Computed values

We ran WC on hexagonal HfTe (P$\bar{6}$m2, no. 187) (under an applied pressure of 8 GPa) and found that its average DOS within approximately ±0.2 eV of the Fermi level is 0.116 states/eV per atom.
We ran PBEsol on tetragonal Zn$_4$Se$_2$STe (I$\bar{4}$2m, no. 121) and found that its heat of formation is -0.62 eV per atom.
When orthorhombic SbO$_2$At (Cmcm, no. 63) is calculated with PBEsol (remark: doubtful: it includes the strain energy of another functional's geometry), the heat of formation is -0.66 eV per atom.
When orthorhombic Hg$_2$Zn$_3$S$_4$Se (Imm2, no. 44) is calculated with r2SCAN, the calculated direct band gap is 0.898 eV.
When trigonal BaSr$_2$HfSn$_2$O$_9$ (P3m1, no. 156) is calculated with HSE06, the calculated E$_g$ is 4.70 eV.
When tetragonal LaMgAsO (P4/nmm, no. 129) is calculated with r2SCAN, the mean atomic volume is 20.4 Å3/atom.
We ran PBEsol on chalcopyrite CuInSe2 (I-42d) and found that its lowest ω$_{opt}$(Γ) (< 0 if imaginary) is 56.34 cm^-1, its lattice thermal conductivity at 300 K, averaged over x, y and z is 7.578 W/m-K, its basal-plane (⊥ c) lattice thermal conductivity at T = 300 K is 7.583 W/m-K and its mean κ$_{lat}$ of the monoisotopic crystal at T = 300 K is 7.640 W/m-K. As measured, it has a thermal conductivity of 3.7 W/(m K) (chalcopyrite, 300 K) and a thermal conductivity of 3.7 W/(m K) (298 K).
When defect stannite CdIn$_2$Te$_4$ is calculated with TM, the mean atomic volume is 34.7 Å3/atom. In the lab, CdIn2Te4 (I-4) shows a volume of 34.10 Å³/atom (diffraction).
We ran r2SCAN on tetragonal LaTiPt$_2$Zn (I$\bar{4}$m2, no. 119) (remark: without LO-TO splitting) and found that its highest-frequency Γ mode without LO–TO splitting is 225 cm^-1.
We ran PBEsol on MgNi2Al (P4/mmm) and found that its Θ$_D$ (elastic) is 445.1 K.
We ran r2SCAN on tetragonal Mg$_3$AuAg$_2$ (P4/mmm, no. 123) and found that its unit-cell edge length a is 3.326 Å, its cell length c is 9.673 Å, its theoretical density is 7.535 g cm⁻³ and its mean distance to the closest neighbouring atom is 2.841 Å.
We ran BLYP on monoclinic CaIn$_4$Bi$_2$ (C2/m, no. 12) and found that its average DOS within approximately ±0.4 eV of the Fermi level is 0.487 states/eV per atom.